First-principles data

Cs<sub>2</sub>MgGe<sub>3</sub>Se<sub>8</sub> [P2<sub>1</sub>2<sub>1</sub>2<sub>1</sub>] / GGA-PBEsol / a 7.631 Å / lattice parameter b 12.719 Å / cell length c 17.758 Å [measured: a = 7.663, b = 12.724, c = 17.772 Å (293 K, diffraction, on the paper's own axes)]
TlAsS<sub>2</sub> [P2<sub>1</sub>/c] / PBE0 / a 6.308 Å / lattice parameter b 11.510 Å / cell length c 12.893 Å / β 104.96 deg
Sc2Al [P63/mmc] / vdW-DF-cx / a 4.861 Å / cell length c 6.098 Å [measured: a = 4.888, c = 6.166 Å (Ni2In type, powder, X-ray diffraction)]
tetragonal TlInSe<sub>2</sub> / r2SCAN+D3 / a 8.080 Å / cell length c 6.862 Å [measured: a = 8.084, c = 6.844 Å (TlSe type, 298 K, X-ray powder diffraction)]